Computed values

compound, space group, case, functional, Poisson's ratio (Voigt–Reuss–Hill average), longitudinal wave speed cL in a polycrystal [km/s], transverse sound velocity vt of the polycrystalline aggregate [km/s], ΘD (elastic) [K], experiment
pyrite-type germania, -, -, DFT (PBEsol), 0.251, 8.343, 4.811, 772.9, "GeO2 (amorphous): Poisson's ratio = 0.21; GeO2 (rutile, P42/mnm): longitudinal speed of sound = 8.56 km/s (293 K, Hill average of single-crystal elastic constants, ultrasonic pulse), transverse speed of sound = 4.85 km/s (polycrystal); GeO2 (tetragonal, P42/mnm): Debye temperature = 870 K"
BaO3Sb, "Pm-3m, cubic", at a pressure of 2 GPa, vdW-DF2, 0.262, 5.785, 3.285, 430.0, -
WMo, Fd-3m, -, DFT (r2SCAN), 0.291, 5.760, 3.128, 414.3, -
AsBaK, "F-43m, cubic", -, SOGGA, 0.300, 3.278, 1.752, 173.5, -
Hf5Fe4Al, P4/mmm, -, DFT (PBEsol), 0.331, 4.480, 2.250, 300.8, -
C15 LuNi2, -, -, hybrid DFT (HSE06), 0.345, 4.168, 2.025, 277.4, "LuNi2 (F-43m): Debye temperature = 278 K (polycrystal, calorimetric, Cp/T against T² below 4 K)"
AlCaIrTi, "F-43m, cubic", -, hybrid DFT (HSE06), 0.329, 5.178, 2.617, 342.1, -
double perovskite Ba2CdWO6, Fm-3m, -, DFT (r2SCAN), 0.303, 5.361, 2.849, 386.8, -